| formula | space group | case | functional | remark | result | lab value |
|---|---|---|---|---|---|---|
| Tl2LaLuS4 | C2/m | - | GGA-PBE | doubtful | electron effective mass m* 0.72 mₑ | - |
| AgH4YO4 | P2/m | - | vdW-DF2 | - | electron effective mass m* 0.43 mₑ | - |
| Ru2Ni | C2/m | - | RPBE | - | DOS within ~0.2 eV of E_F 1.196 states/eV per atom | - |
| paraelectric LiNbO3 | R-3c | +1.5% biaxial strain in the (11-20) plane, other dimensions held | PBE0@PBE | - | calculated energy gap 5.00 eV | unstrained LiNbO3 (R3c): optical gap 3.78 eV (single crystal, indirect, non-reduced crystal, optical absorption) |
| Y2Sc4InN7 (yttrium scandium indium nitride) | I4mm | - | GGA-PBEsol | without LO-TO splitting | maximum zone-center phonon frequency (no LO-TO splitting) 641 cm⁻¹ | - |
| AuNiSe2 | Amm2 | - | RPBE | - | calculated energy gap 0.00 eV | - |
| Pb3Hf2O7 (lead hafnium oxide) | I4/mmm | - | GGA-PBEsol | - | electron effective mass m* 0.39 mₑ | - |
| ordered W0.5Mo0.5Te2 | P-6m2 | - | optB88-vdW | - | elastic constant C33 39.73 GPa; elastic constant C44 13.56 GPa; Poisson's ratio from the Hill-averaged bulk and shear moduli 0.219 | - |
| In5 N2 Sb3 | I-4m2 | - | SevenNet-0 (machine-learned potential) | doubtful: it relaxed to a cell whose proportions differ from the given one's by over 8% | mean atomic volume 26.9 Å³ per atom | - |
| Ge1 Si3 Sn2 | Imm2 | +3% strain applied along the [010] axis | PW91+SOC | - | DOS within ~0.2 eV of E_F 0.131 states/eV per atom | - |
| Cu2NiSn intermetallic | Pm | +0.5% strain applied along the [100] axis | GGA-PBEsol | - | mean atomic volume 13.3 Å³ per atom | unstrained Cu2NiSn (Fm-3m): volume 13.26 Å³/atom (diffraction) |
| lithium orthothiophosphate | I-42m | under biaxial strain of +1.5% in the (110) plane, other dimensions fixed | MACE-MPA-0 (machine-learned potential) | - | E_strain 1.792 meV atom⁻¹; mean in-plane stress σ_∥ (positive = tensile) 0.931 GPa | - |
| C1 N2 Ta3 | Pmm2 | -0.8% strain applied along the [100] axis | PW91 | - | DOS within ~0.4 eV of E_F 0.235 states/eV per atom | - |
| ordered MoS1.75Se0.25 | P3m1 | biaxial ε_∥ = -3%, (0001) plane | PBE+D3(BJ) | - | out-of-plane strain normal to (0001) 1.086 % | - |
| Al1 B1 Hf6 Sb1 | P-6 | - | PET-OMat-S (machine-learned potential) | - | mean atomic volume 19.5 Å³ per atom | - |
| Ge1 Pb1 Se2 Te1 | - | freestanding sheet | LDA (VWN) | - | calculated energy gap 0.00 eV | - |
| As1 B2 N1 | Cmm2 | lattice fixed to that of B2NP | vdW-DF2 | - | calculated min. direct gap 0.394 eV | - |
| half-Heusler TiCoSb | F-43m | at 2 GPa | r2SCAN+rVV10 | - | electron effective mass m* 1.96 mₑ | - |
| ordered In0.5Ga0.5P | P3m1 | under biaxial strain of +1.6% in the (0001) plane, other dimensions fixed | MACE-MPA-0 (machine-learned potential) | - | E_strain 6.002 meV atom⁻¹; mean in-plane stress σ_∥ (positive = tensile) 2.429 GPa | - |
| Ni3AgCu2Sn2 | Cmmm | +1.6% biaxial strain in the (100) plane | GGA-PBE | - | cell length a 7.780 Å; unit-cell edge length b 14.90 Å; c lattice constant 4.040 Å; density 9.193 g/cm^3; nearest-neighbor distance averaged over all atoms 2.637 Å; shortest Sn nearest-neighbour distance 2.611 Å | - |
| TiNbCo4 | F-43m | - | r²SCAN | - | DOS within ~0.2 eV of E_F 1.429 states/eV per atom | - |
| MgCd2ZnSe4 (magnesium cadmium zinc selenide) | P3m1 | - | MACE-MPA-0+D3(BJ) (machine-learned potential) | - | G_Hill 14.46 GPa; Young's modulus E in the Hill approximation 39.43 GPa; elastic constant C11 68.61 GPa; elastic constant C12 41.26 GPa; elastic constant C13 32.18 GPa; elastic constant C33 86.08 GPa | - |
| Ge1 O8 Si1 Sn2 | Cmm2 | biaxial ε_∥ = +1.5%, (010) plane | rigid-ion Morse (force field) | without LO-TO splitting | maximum zone-center phonon frequency (no LO-TO splitting) 927 cm⁻¹ | - |
| In6P5As | C222 | - | SevenNet-0 (machine-learned potential) | without LO-TO splitting | maximum zone-center phonon frequency (no LO-TO splitting) 321 cm⁻¹ | - |